Calculated properties

We ran r²SCAN0 on rutile-type nickelous fluoride and found that its bulk elastic modulus is 131 GPa. As measured, it has a bulk modulus of 120.7 GPa (adiabatic).

We ran r²SCAN+D3 on B2 YMg (space group Pm-3m, cubic) and found that its cell volume per atom is 27.2 Å^3/atom. As measured, it has a volume of 27.20 Å³/atom (diffraction).

When Ca2AlTaO6 (space group P2_1/c, monoclinic) is calculated with r²SCAN+D3, the static dielectric constant is 20.4. In the lab, Ca(Al0.5Ta0.5)O3 (alloy, perovskite, P21/c) shows a static permittivity of 20 (ceramic, microwave frequency).

We ran HSE06 on alpha-diiron trioxide and found that its spin moment at the Fe site is 3.93 μ_B. In experiments on it, the ordered moment is 4.22 μB (for Fe).

We ran r²SCAN+D3 on CaWO4 (space group I41/a) (remark: without LO-TO splitting) and found that its top zone-centre optical mode is 928 cm⁻¹. Experiment gives it a highest zone-centre phonon of 912 cm⁻¹ (scheelite, single crystal, Raman, Ag mode).

We ran rev-vdW-DF2 on hexagonal gallium monosulfide and found that its elastic constant C33 is 35.9 GPa, its elastic constant C44 is 10.0 GPa and its elastic constant C66 is 40.6 GPa. As measured, it has a C33 of 36 GPa (295 K, ultrasound), a C44 of 9.96 GPa and a C66 of 44.3 GPa (Brillouin scattering by Polian et al.).

We ran MS2 on Fe2P-type Pt2Ge and found that its ΔHf is -0.39 eV per atom.

We ran HSE06 on neodymium hexaboride (NdB6) (space group Pm-3m, cubic) and found that its a-axis length is 4.120 Å. Experiment gives it a = 4.126 Å (CaB6 type, single crystal, X-ray diffraction).

When BaIn2O4 (space group P2_1/c, monoclinic) is calculated with r2SCAN, the cohesive energy (Ec) is 4.73 eV per atom.

When stannite-type CZGeSe is calculated with r2SCAN, the cell volume per atom is 21.8 Å^3/atom. In the lab, it shows a volume of 21.73 Å³/atom (diffraction).

We ran G0W0 from r²SCAN, plus r²SCAN's shift by spin-orbit coupling on indium trifluoride (InF3) (space group R-3c, rhombohedral) (at the r2SCAN geometry) and found that its computed smallest valence-to-conduction band separation at the same k-point is 8.58 eV. Experimentally, InF3 (R-3c) has a band gap of 8.2 eV.

We ran PBE+U on LuFe2O4 (space group R-3m, rhombohedral) and found that its cell volume per atom is 12.7 Å^3/atom. Measurements on it find a volume of 12.34 Å³/atom (diffraction).